Calculated properties

A (010) slab of ordered AlP0.2As0.8 (Cm) (4.0 Å film) was studied in HSE06@PBE, where its calculated VBM–CBM gap equals 2.7 eV.
A sheet of InTaS2Se2 (Pm) (1 layer) was studied in HSE06, where its calculated VBM–CBM gap equals 0.8 eV.
ordered LiTa0.5Nb0.5O3 (R3) was studied in HSE06, where its calculated VBM–CBM gap equals 4.8 eV.
Within r2SCAN+rVV10, a (110) slab of chalcopyrite MgSiAs2 (8.4 Å film) is found to have a calculated VBM–CBM gap of 1.1 eV. In experiments on bulk MgSiAs2 (I-42d), the band gap is 1.83 eV.